Mn2Sb2O7 (P3121): theory against experiment

Volume
- calculated, r²SCAN+U: 11.93 Å³/atom
- lab: 11.80 Å³/atom (diffraction)
- lab: 11.81 Å³/atom (diffraction)